Simulation summary

rocksalt thorium monosulphide
functional: revTPSS
energy of formation: -1.94 eV/atom
measured: formation enthalpy -94.5 kcal/mol, or -2.05 eV/atom (single crystal, 298 K)

MoB-type tungsten monoboride
functional: MS2
energy of formation: -0.29 eV/atom
measured: formation enthalpy -66.1 kJ/mol (tetragonal, 298 K)

cubic nickel monoxide
functional: r²SCAN
energy of formation: -1.17 eV/atom
measured: formation enthalpy -58.4 kcal/mol (NaCl type, 298 K)

KBaB5O9 [P21/c]
functional: B3LYP
energy of formation: -2.79 eV/atom

Li$_{2}$SO$_{4}$·H$_{2}$O [#4]
functional: r²SCANh
energy of formation: -1.76 eV/atom
measured: formation enthalpy -414.2 kcal/mol for Li2SO4(H2O) (298 K)

Ni$_{4}$B$_{3}$ [#62]
functional: LDA
energy of formation: -0.35 eV/atom
measured: formation enthalpy -179.1 kJ/mol (orthorhombic, 298 K)

BiPS$_{4}$ (bismuth tetrathiophosphate) [#73]
functional: optB88-vdW
energy of formation: -0.34 eV/atom

enargite-type copper(I) tetrathiophosphate
functional: optB86b-vdW
energy of formation: -0.31 eV/atom

AuSe [C2/m]
functional: r²SCANh
energy of formation: -0.14 eV/atom
measured: formation enthalpy -7.95 kJ/mol (powder, 298.15 K, Knudsen effusion vapour pressure)

Cs$_{2}$CuCl$_{4}$ (caesium tetrachlorocuprate) [#62]
functional: PBE0
energy of formation: -1.57 eV/atom

perovskite calcium metastannate
functional: optB88-vdW
energy of formation: -2.51 eV/atom

Cu$_{2}$ZnSiS$_{4}$ (CZSiS) [#31]
functional: MS2
energy of formation: -0.52 eV/atom